Calculated properties

trigonal SnSSe (space group P-3m1) by r²SCAN+D3(BJ) => static relative permittivity 14.9
monoclinic RuCo<sub>3</sub>Si<sub>8</sub> (space group C2/m) by r²SCAN+rVV10 => enthalpy of formation -0.38 eV atom⁻¹
tetragonal Ba<sub>2</sub>AgInO<sub>4</sub> (space group P4/mmm) by SevenNet-0 (machine-learned potential) => min. optical phonon freq. at Γ (imag. as negative) 50.21 cm^-1
L10 MnGa (space group P4/mmm), 3 GPa by GGA-PBE => density of states within about 0.2 eV of the Fermi energy 0.461 states/eV per atom, ⟨v<sub>F</sub>⟩ 5.224 10⁵ m/s, spin polarization near the Fermi level -26.69 %, largest atomic spin magnetic moment 2.482 μB
monoclinic PdP<sub>2</sub> (space group C2/c), +1.5% biaxial strain parallel to (001), zero out-of-plane strain by DFT-LDA => electron effective mass m* 0.18 m₀
monoclinic Fe<sub>2</sub>CoPdNi<sub>4</sub> (space group C2/m) by LAK (remark: doubtful: it includes the strain energy of another functional's geometry) => enthalpy of formation -0.08 eV atom⁻¹
WGeSi2O8 (space group Pmmm) by SCAN => density of states within about 0.4 eV of the Fermi energy 0.193 states/eV per atom
NiBrI, 2D form by GGA-PBEsol (remark: without LO-TO splitting) => ω<sub>max</sub>(Γ) 190 cm^-1
monoclinic YScIn<sub>2</sub>N<sub>4</sub> (space group Pm), -1.5% (001) biaxial strain by PET-OMAD-S (machine-learned potential) => strain energy E<sub>s</sub> 6.874 meV atom⁻¹, half-trace of the in-plane stress tensor (compression negative) -5.928 GPa
orthorhombic ScTaO<sub>4</sub> (space group Cmc2<sub>1</sub>) by r²SCAN (remark: doubtful) => electron effective mass m* 2.09 m₀
wurtzite InP, uniaxial [0001] strain of +2%, laterally clamped by HSE06@PBE => calculated min. direct gap 1.095 eV [experimental value: InP (P63mc): band gap 1.42 eV (nanostructure, 300 K, photoluminescence)]
tetragonal Ta<sub>2</sub>Ag (space group I4/mcm) by GGA-PBE => enthalpy of formation 0.50 eV atom⁻¹
orthorhombic InCuNiSn (space group Pmm2) by GGA-PBE => V/N 18.3 Å³/atom
monoclinic YAlGa<sub>2</sub>N<sub>4</sub> (space group Cm) by HSEsol => calculated E<sub>gap</sub> 2.55 eV
tetragonal V<sub>2</sub>MnRu (space group P4/mmm) by GGA-PBEsol => density of states within about 0.2 eV of the Fermi energy 0.801 states/eV per atom, ⟨v<sub>F</sub>⟩ 3.021 10⁵ m/s
trigonal CdZn<sub>2</sub>S<sub>2</sub>Se (space group P3m1) by GGA-PBEsol => unit-cell edge length a 3.932 angstrom, cell parameter along the c axis 9.850 angstrom, volumetric mass density 4.863 g/cc, mean nearest-neighbor separation 2.388 angstrom, shortest S nearest-neighbour distance 2.323 angstrom, longest S–neighbour distance in the first coordination sphere 2.503 angstrom
rocksalt BP by PET-OMat-S (machine-learned potential) => E − E<sub>WZ</sub> 1019 meV atom⁻¹
monoclinic Cd<sub>8</sub>Se<sub>2</sub>Te<sub>3</sub>S<sub>3</sub> (space group Pm) by GGA-PBE => directional harmonic mean hole mass ⟨1/m<sub>h</sub>*⟩⁻¹ 0.158 m₀
hexagonal FeCoSn<sub>2</sub> (space group P6/mmm) by GGA-PBEsol => unit-cell edge length a 5.208 angstrom, cell parameter along the c axis 8.564 angstrom, volumetric mass density 8.723 g/cc, mean nearest-neighbor separation 2.581 angstrom
rhombohedral LaAlO<sub>3</sub>, +3% (11-20) biaxial strain by DFT-LDA => V/N 11.0 Å³/atom [experimental value: unstrained LaAlO3 (R-3c): volume 11.05 Å³/atom (diffraction)]
InGaScAlO6 (space group Cm), at 5 GPa by HSE => calculated min. direct gap 4.648 eV
rhombohedral graphite (C) (space group R-3m), started as R-3m (form 1) by rVV10 => elastic modulus C<sub>44</sub> 4.03 GPa, ν<sub>H</sub> 0.209 [experimental value: C (diamond, Fd-3m): Poisson's ratio 0.07 (indenter)]
cubic Ba<sub>2</sub>AlTaO<sub>6</sub> (space group Fm-3m), initial space group R-3 by GW (G0W0@PBE) => calculated min. direct gap 5.271 eV
monoclinic Zn<sub>2</sub>As<sub>2</sub>O<sub>7</sub> (space group C2/m) by GGA-PBE => mean distance between the zinc site and the 6 closest atoms 2.161 angstrom
tetragonal ZrTaSi<sub>2</sub> (space group P4/mmm) by PET-OMat-S (machine-learned potential) (remark: without LO-TO splitting) => ω<sub>max</sub>(Γ) 405 cm^-1
beta-Bi<sub>2</sub>Pd by GGA-PBE => density of states within about 0.2 eV of the Fermi energy 0.425 states/eV per atom, ⟨v<sub>F</sub>⟩ 8.633 10⁵ m/s
orthorhombic WTi<sub>3</sub>Si<sub>4</sub> (space group Pmm2) by GGA-PBE => V/N 14.9 Å³/atom
vacancy-ordered double perovskite Cs<sub>2</sub>HfI<sub>6</sub> by HSE => calculated min. direct gap 3.034 eV
trigonal GePbC (space group P3m1) by GGA-PBE => DOS at E<sub>F</sub> 0.368 states/eV per atom
tetragonal SrLaFe<sub>2</sub>O<sub>6</sub> (space group P4/mmm), uniaxial strain ε = +2% along [001] by MACE-MPA-0 (machine-learned potential) => strain energy E<sub>s</sub> 2.604 meV atom⁻¹, uniaxial stress σ (positive in tension) 3.337 GPa
trigonal InGa<sub>2</sub>Al<sub>3</sub>N<sub>6</sub> (space group P31m) by r²SCAN => elastic modulus C<sub>33</sub> 375.7 GPa, elastic modulus C<sub>44</sub> 94.55 GPa, ν<sub>H</sub> 0.265, H<sub>V</sub> (empirical estimate) 16.31 GPa, polycrystalline longitudinal elastic wave velocity v<sub>l</sub> 8.181 km s⁻¹, speed of sound (shear waves, polycrystal) 4.629 km s⁻¹
hexagonal InGaSSe (space group P-6m2), +0.75% (0001) biaxial strain by PBE+D3(BJ) => strain energy E<sub>s</sub> 0.834 meV atom⁻¹, half-trace of the in-plane stress tensor (compression negative) 0.694 GPa